Calculated properties

Task: estimate the hybrid DFT (HSE06) result for the Sn(Al) defect in AgCd2AlS4 (I-42m, No. 121) (1-in-4 replacement).
Answer: theoretical largest energy gap near the Fermi level 1.649 eV and theoretical occupied-unoccupied gap 0.000 eV

Experimentally, WO3 (P6/mmm) has a band gap of 2.81 eV (nanostructure, UV-vis diffuse reflectance).
Q: What does DFT (PBEsol) give for Pt substituting for W in hexagonal WO3 (P6/mmm) (16.7% Pt)?
A: The theoretical largest energy gap near the Fermi level is 0.460 eV and the theoretical occupied-unoccupied gap is 0.000 eV.

In experiments on undoped Cu3AsS4 (Pmn21), the band gap is 1.24 eV.
Q: What does evGW0@r²SCAN give for the Ir(As) defect in orthorhombic Cu3AsS4 (1-in-4 replacement)?
A: The theoretical largest energy gap near the Fermi level is 0.454 eV and the theoretical occupied-unoccupied gap is 0.454 eV.

Task: estimate the GW (G0W0@r²SCAN) result for the Sc(In)^{0} defect in Sc2InN3 (Pmmm, No. 47) (calculated in a cell of 48 atoms).
Answer: theoretical largest energy gap near the Fermi level 1.768 eV and theoretical occupied-unoccupied gap 1.768 eV

Q: What does HISS give for a neutral He interstitial in AgGaBr2I2 (P1) (30-atom cell)?
A: The theoretical largest energy gap near the Fermi level is 4.181 eV and the theoretical occupied-unoccupied gap is 4.181 eV.

In the lab, undoped Sr2Ta2O7 (Cmcm) shows a band gap of 4.55 eV (powder).
Q: What does hybrid DFT (HSE06) give for the Cl(O) defect (3-fold site) in strontium pyrotantalate (C2/m, No. 12) (1-in-21 replacement)?
A: The theoretical largest energy gap near the Fermi level is 3.378 eV, the theoretical occupied-unoccupied gap is 2.142 eV and the net spin magnetisation per cell is 1 Bohr magnetons.

Task: estimate the r²SCAN50 result for La2Zr2GeO9 (C2/m).
Answer: theoretical largest energy gap near the Fermi level 8.816 eV and theoretical occupied-unoccupied gap 8.816 eV

Task: estimate the HSE12s result for the S(O) defect (next to 1 Ge, 1 Hf and 1 Sn) in HfSnGe2O8 (C2/m, No. 12) (1-in-24 replacement).
Answer: theoretical largest energy gap near the Fermi level 3.218 eV and theoretical occupied-unoccupied gap 3.218 eV

Q: What does DFT (r2SCAN) give for the As(Te) defect in SrAg2Te2 (I4/mmm, No. 139) (1-in-18 replacement)?
A: The theoretical largest energy gap near the Fermi level is 0.902 eV and the theoretical occupied-unoccupied gap is 0.000 eV.

Q: What does r²SCAN+D3(BJ) give for the V(Sr)^{0} defect in SrBiAsO5 (P-1, No. 2) (calculated in a cell of 32 atoms)?
A: The theoretical largest energy gap near the Fermi level is 3.554 eV and the theoretical occupied-unoccupied gap is 0.468 eV.

Task: estimate the HISS result for a neutral Fe vacancy in Ra2FeTaO6 (Fm-3m) (40-atom cell) (remark: not the ground state).
Answer: theoretical largest energy gap near the Fermi level 2.455 eV, theoretical occupied-unoccupied gap 0.000 eV, net spin magnetisation per cell 18 Bohr magnetons and largest atomic spin magnetic moment 4.285 Bohr magnetons

Q: What does DD-RSH-CAM give for the P(As)^{0} defect in Ga2Al2P3As (C2, No. 5) (calculated in a cell of 32 atoms)?
A: The theoretical largest energy gap near the Fermi level is 2.169 eV and the theoretical occupied-unoccupied gap is 2.169 eV.